First-principles data

1. tetradymite-type Sb<sub>2</sub>SeTe<sub>2</sub> (space group R-3m, rhombohedral), at p = 1 GPa: PBEsol+D3(BJ)-ATM volume 27.8 Å³ per atom [lab value: Sb2SeTe2 (R-3m) at ambient pressure: volume = 30.32 Å³/atom (302 K, diffraction)]
2. MgMoN2 (space group P63/mmc): r2SCAN+D3(BJ) lowest optical phonon at the zone centre (negative if imaginary) 126.7 cm⁻¹, mean electronic relative permittivity 11.09, long-wavelength refractive index (mean over directions) 3.330
3. MgZrPtAg (space group F-43m): r2SCAN meta-GGA formation energy -0.62 eV per atom
4. orthorhombic Rb<sub>2</sub>Na<sub>2</sub>Mg<sub>3</sub>ZnAs<sub>4</sub> (space group Fmm2, orthorhombic): DFT (PBEsol) longitudinal speed of sound in a polycrystal 3.505 km/s, transverse speed of sound in a polycrystal 2.053 km/s, elastic Debye temperature 229.4 K
5. orthorhombic ScYN<sub>2</sub> (space group Pmm2, orthorhombic): TASK (remark: doubtful) mean electron effective mass 0.26 electron masses
6. Zr6Ag3AlIn2 (space group Cmmm): PET-MAD-S 1.6 (machine-learned potential) formation energy -0.21 eV per atom
7. trigonal Mn<sub>2</sub>Fe<sub>7</sub> (space group P-31m, trigonal): TM (remark: not the ground state; doubtful) theoretical band gap 0.00 eV
8. tetragonal Be<sub>2</sub>SSe (space group P-4m2, tetragonal): HSE06 hybrid DFT theoretical smallest direct gap 3.666 eV